DFT results

## monoclinic KMgSbTe3 (P21/m)
DD-r2SCANH with spin-orbit coupling results
minimum direct energy gap less the fundamental gap with the dielectric-dependent hybrid DD-r²SCANH: 0.20 eV

## tetragonal BeGe2N4Zn (I-4), (110) surface plane
r2SCAN meta-GGA results
surface energy σ: 2.07 J/m^2

## trigonal BaO2Zn (P3121), (01-12) surface plane
r2SCAN+rVV10 results
remark: about 1.1 eV less on a face of like energy
CBM depth below vacuum (semi-local functional): 2.33 eV
semilocal IP: 5.15 eV

## orthorhombic CNTi4 (Imma)
r2SCAN meta-GGA results
ρ: 4.69 g/cm³
E_compound − E_competing phases: 37 meV atom⁻¹
energy of cohesion: 6.26 eV/atom
total DOS at the Fermi energy: 0.49 per eV per atom

## triclinic Ag4F48PTa7 (P1)
r2SCAN+D4 results
mean atomic volume: 14.2 Å3/atom

## NaMgBO3 (C2/c)
r2SCAN meta-GGA results
mean atomic volume: 9.8 Å3/atom
measured: volume 10.02 Å³/atom (295 K, diffraction)

## tetragonal As2CsRu2 (I4/mmm)
r2SCAN meta-GGA results
mean atomic volume: 24.4 Å3/atom

## orthorhombic Ba3Bi4Pt4 (Immm), (015) surface plane
r2SCAN meta-GGA results
surface energy σ: 0.48 J/m^2

## FeCuAl (P4/nmm)
r2SCAN meta-GGA results
E_form: -0.20 eV/atom

## triclinic Ag16Cu8O32P7Pt (P1)
r2SCAN meta-GGA results
ρ: 6.41 g/cm³
E_compound − E_competing phases: 109 meV atom⁻¹
energy of cohesion: 4.19 eV/atom

## orthorhombic AlV (Cmmm)
r2SCAN meta-GGA results
net spin moment: 0.00 μB per atom

## trigonal GeO4Si (P3121)
r2SCAN+rVV10 results
remark: with most of the surface rearranged
elongation of the Wulff shape: 1
flatness of the minimum-surface-energy crystal shape: 1
area fraction of the dominant facet family in the Wulff shape: 80 %
area-averaged γ of the equilibrium crystal shape (ECS): 1.20 J/m^2
formation energy E_f of 5 nm NPs: -2.285 eV/atom
sphericity Ψ of the equilibrium particle shape: 0.867

## tetragonal CaMn2O8Sr3 (P4mm)
r2SCAN meta-GGA results
E_form: -2.78 eV/atom

## trigonal Pt7Rh2 (P-31m)
r2SCAN meta-GGA results
ρ: 19.24 g/cm³
E_compound − E_competing phases: 10 meV atom⁻¹
energy of cohesion: 5.64 eV/atom
total DOS at the Fermi energy: 1.17 per eV per atom

## Pr15InI16O80 (C2)
HSE06 hybrid DFT results
remark: 4f levels left out
calculated band gap including spin-orbit coupling: 3.13 eV

## trigonal Ba3Nb2O9Sr (P-3m1)
DD-RSH-CAM with spin-orbit coupling results
calculated E_g^dir − E_g (DD-RSH-CAM): 0.06 eV

## Zn3BeSe4 (I-42m)
HSE06 hybrid DFT results
calculated direct band gap: 3.04 eV

## triclinic Bi25GaO39 (P1)
r2SCAN meta-GGA results
incompressibility: 49 GPa

## cubic Au2Na3Sn (Fd-3m)
r2SCAN meta-GGA results
ρ: 6.82 g/cm³
E_compound − E_competing phases: 82 meV atom⁻¹
energy of cohesion: 2.50 eV/atom
total DOS at the Fermi energy: 0.51 per eV per atom

## hexagonal Ge6HfMn6 (P6/mmm), (0001) surface plane
RPBE results
*CO adsorption energy ΔE from RPBE: -1.07 eV
*COOH adsorption energy ΔE from RPBE: -0.03 eV
RPBE adsorption energy difference (CO minus COOH): -1.04 eV

## rhombohedral Bi3InTe6 (R3m)
HSE06+D3 results
calculated E_gap: 0.23 eV

## Ni4Si5 (P63/mmc), no spin
r2SCAN meta-GGA results
ρ: 5.44 g/cm³
energy of cohesion: 5.02 eV/atom
total DOS at the Fermi energy: 0.314 per eV per atom

## C15 Ir2La
r2SCAN meta-GGA results
net spin moment: 0.00 μB per atom

## hexagonal Ba2Ge7Pd12 (P-6), (12-31) surface plane
r2SCAN meta-GGA results
surface energy σ: 0.87 J/m^2

## orthorhombic Au4Hf (Pnma)
r2SCAN meta-GGA results
incompressibility: 163 GPa

## triclinic CHg16Se24Zn8 (P1), non-spin-polarized
r2SCAN+rVV10 results
calculated E_gap: 0.00 eV

## hexagonal Al3C5Zr3 (P63/mmc), Ne_i center
r2SCAN meta-GGA results
binding energy E_b of one inserted Ne atom: -4.68 eV
relaxation volume of one Ne interstitial: 9.5 Å3
total magnetic moment of the cell with one extra Ne atom relative to the pristine cell: 0.00 μB

## trigonal As2FeO6 (P-31m)
r2SCAN+U results
mean atomic volume: 10.2 Å3/atom

## monoclinic BiErO6Sr2 (P21/c), (001) surface plane
the study of adsorption in HSE06 (starting from r2SCAN's structures) results
E_ads of H2O (HSE06): -1.36 eV
E_ads of NH3 (HSE06): -1.05 eV
HSE06 adsorption energy difference (H2O minus NH3): -0.31 eV

## tetragonal Ba3O6Sc2 (I4/mmm), (001) surface plane
band alignment in G0W0 (on r2SCAN's bands) results
G0W0 hole injection barrier from CdTe at the lowest-energy surface: -1.11 eV
limiting band-offset barrier for carriers from CdTe (G₀W₀): -1.11 eV
E_CBM − E_CBM(CdTe) for the most stable facet in G₀W₀: 3.12 eV

## Y3Pt5Cu2 (P4/mbm), (311) surface
r2SCAN meta-GGA results
surface energy σ: 1.39 J/m^2

## Y7NbSi8O28 (P1)
r2SCAN meta-GGA results
incompressibility: 146 GPa